DFT results

## rock-salt neodymium monoselenide
DFT-HSE06 results
theoretical band gap E_g: 0.00 eV
expt.: band gap 0 eV (NaCl type, metallic, no gap)

## AuCuPb₄Sn₄ in C2, no. 5, under biaxial strain of +2% in the (001) plane
DFT-PBE results
V/N: 28.0 Å³ per atom

## Al₂O₅Zn₂ in P6₃/mmc, no. 194
DFT-PBEsol results
m_e*: 0.30 m0

## hexagonal gallium monophosphide, -2.4% strain along [0001], no Poisson relaxation
DFT-PBEsol results
lowest zone-center optical phonon frequency (negative if imaginary): 68.20 cm-1

## HfLi₈O₆ in R-3, no. 148, at 3 gigapascals
DFT-PBEsol results
volume change: -2.730 %

## Sn2CSi in P3m1, +1.2% uniaxial strain along [0001]
DFT-PBE results
a: 3.901 Å
unit cell dimension c: 6.679 Å
crystallographic density D_x: 5.236 g/cc
average nearest-neighbor distance: 2.335 Å
shortest bond length from Si to its first coordination sphere: 2.522 Å
longest Si–neighbour distance in the first coordination sphere: 2.654 Å

## TaNbN2 in Pmma, -1% uniaxial strain along [010]
DFT-r2SCAN results
density of states within about 0.2 eV of the Fermi energy: 0.158 states/eV per atom
strain energy: 1.672 meV atom⁻¹
applied uniaxial stress (σ > 0 for tension): -5.354 GPa

## Al₄CoPtRh₂ in Cmmm, no. 65
MACE-MPA-0 (machine-learned potential) results
Voigt–Reuss–Hill shear modulus: 76.02 GPa
aggregate Young's modulus Y (VRH): 201.9 GPa
Poisson's ratio (Voigt–Reuss–Hill average): 0.328
polycrystalline P-wave velocity: 5.794 km s⁻¹
transverse wave speed c_T in a polycrystalline solid: 2.932 km s⁻¹
Debye temperature Θ_D from the average sound velocity: 412.7 K

## SSeZn₂ in R3m, no. 160
Stillinger-Weber (force field) results
V/N: 21.4 Å³ per atom

## BaO₆SrTa₂ in Amm2, no. 38, fixed BaSrRu₂O₆ cell
DFT-r2SCAN results
remark: doubtful
DOS(E_F): 0.297 states/eV per atom

## Co₃MoNi₃Ta in Pm, no. 6
DFT-r2SCAN results
remark: doubtful: it includes the strain energy of another functional's geometry
ΔE_f: -0.06 eV atom⁻¹

## O₄SnTi in Pmma, no. 51
DFT-PBE results
crystallographic density D_x: 2.355 g/cc
average nearest-neighbor distance: 1.850 Å
a: 6.094 Å
cell length b: 6.119 Å
unit cell dimension c: 8.718 Å
mean bond length between the Sn site and its 4 nearest neighbours: 1.934 Å

## Al₂In₄P₅Sb in Pm, no. 6, -4.5% strain along [001], no Poisson relaxation
PBE+D3(BJ) results
m_e*: 0.13 m0

## CuGe₂O₅Sn in P3m1, no. 156
DFT (LDA) results
remark: doubtful: it relaxed to a cell whose proportions differ from the given one's by over 8%
density of states within about 0.2 eV of the Fermi energy: 0.298 states/eV per atom

## BiRuO3 in R3m
DFT-PBE results
density of states within about 0.2 eV of the Fermi energy: 0.502 states/eV per atom
spin polarization ratio near the Fermi energy: -46.09 %
highest spin moment of any atom: 0.694 Bohr magnetons

## SiGe5N8 in Pm, +2.25% shear strain between [010] and [001]
vdW-DF-cx results
m_e*: 0.31 m0

## simple cubic elemental antimony
DFT-r2SCAN results
V/N: 29.4 Å³ per atom
expt.: volume 31.55 Å³/atom (diffraction)

## Hf₃O₈W in P1, no. 1
DFT-PBE results
V/N: 11.5 Å³ per atom

## barium silicide in P6/mmm, no. 191
PW91 results
density of states within about 0.2 eV of the Fermi energy: 0.642 states/eV per atom
⟨v_F⟩: 5.342 10⁵ m/s

## 2H-gallium monoarsenide, -2.25% [11-20] uniaxial strain
bond-order (force field) results
lowest zone-center optical phonon frequency (negative if imaginary): 92.24 cm-1

## trimagnesium diphosphide in Pn-3m, no. 224, under biaxial strain of +1.5% in the (111) plane
SevenNet-0 (machine-learned potential) results
strain energy: 3.344 meV atom⁻¹
mean biaxial stress (tension positive): 1.562 GPa

## W4STe7 in P3m1
DFT (LDA) results
remark: doubtful: the gap is so narrow that the bands may be crossed or inverted
theoretical band gap E_g: 0.11 eV

## PdPt₃Si₄ in Amm2, no. 38
DFT (LDA) results
remark: doubtful: it includes the strain energy of another functional's geometry
ΔE_f: -0.63 eV atom⁻¹

## Ge₃Se₄Sn, ultrathin sheet, ε_biax = -0.8% in plane
DFT-PBE results
average nearest-neighbor distance: 2.583 Å
thickness between the outermost atoms: 2.792 Å
shortest bond length from Se to its first coordination sphere: 2.532 Å
longest Se–neighbour distance in the first coordination sphere: 3.057 Å

## LaCo2As4 in Fddd
DFT-PBE results
a: 5.601 Å
cell length b: 9.513 Å
unit cell dimension c: 21.08 Å

## CuKN₂Ti in P-4m2, no. 115, under biaxial strain of +1% in the (001) plane
DFT-PBEsol results
(001) out-of-plane strain: -0.413 %

## BaCaF₄ in R-3m, no. 166, under biaxial strain of -1% in the (0001) plane
DFT-PBE results
strain energy: 1.339 meV atom⁻¹
mean biaxial stress (tension positive): -0.966 GPa

## GeO₈SiTi₂ in Immm, no. 71, under biaxial strain of +1% in the (001) plane
DFT-r2SCAN results
V/N: 9.6 Å³ per atom

## strontium lanthanum gallate in I4mm, no. 107
DFT-PBEsol results
crystallographic density D_x: 6.493 g/cc
average nearest-neighbor distance: 2.104 Å
a: 3.841 Å
unit cell dimension c: 12.49 Å
mean bond length between the Ga site and its 6 nearest neighbours: 1.981 Å
expt.: SrLaGaO4 (K2NiF4 type, I4/mmm): density 6.388 g/cm³

## Hf3TiAl2C2 in P3m1, +1.5% biaxial strain in the (10-10) plane
PET-MAD-S 1.6 (machine-learned potential) results
V/N: 16.1 Å³ per atom

## Ge3SSe2 in P-3m1
DFT-PBE results
lowest zone-center optical phonon frequency (negative if imaginary): -107.1 cm-1

## ZrSe2, sheet
DFT-PBEsol results
theoretical band gap E_g: 0.33 eV